Calculated properties

Task: estimate the PBEsol result for B2 NiAl (Pm-3m) (+1.2% uniaxial strain along [001]) (remark: without LO-TO splitting).
Answer: highest phonon wavenumber at q = 0 (without LO–TO splitting) 303 cm^-1

Task: estimate the PBE result for SrGeMoO6 (P312) (-1.5% biaxial strain in the (11-20) plane).
Answer: strain-induced change in total energy 2.703 meV/atom and mean in-plane stress σ∥ (positive = tensile) -1.981 GPa

Q: What does PET-OMAD-S+D3(BJ) (machine-learned potential) give for trigonal Ga₈N₅P₃ (P3m1) (biaxial ε∥ = +3%, (0001) plane)?
A: The strain-induced change in total energy is 18.11 meV/atom and the mean in-plane stress σ∥ (positive = tensile) is 6.582 GPa.

Experimentally, GeTe (Fm-3m) has a volume of 27.27 Å³/atom (diffraction).
Task: estimate the PBEsol result for cubic GeTe (Fm-3m).
Answer: volume per atom 26 A^3/atom

Q: What does SevenNet-l3i5 (machine-learned potential) give for InAlO3 (R3c)?
A: The minimum optical phonon frequency ω_min at the Γ point (imaginary modes negative) is 145.2 cm^-1.

In experiments on ZrCl (R-3m), the formation enthalpy is -63 kcal/mol (single crystal, 298.15 K).
Q: What does MACE-MPA-0 (machine-learned potential) give for rhombohedral ZrCl (zirconium monochloride) (R3̄m) (remark: doubtful: it includes the strain energy of another functional's geometry)?
A: The ΔEf is -1.4 eV atom⁻¹.

Task: estimate the TPSS result for hexagonal TaSiC₂ (P6₃mc) (+1.5% strain applied along the [11̄00] axis).
Answer: DOS near EF (about ±0.2 eV) 0.350 states/eV per atom

Task: estimate the SCAN result for orthorhombic Zr₃VCN₃ (Amm2) (remark: doubtful).
Answer: volume per atom 12 A^3/atom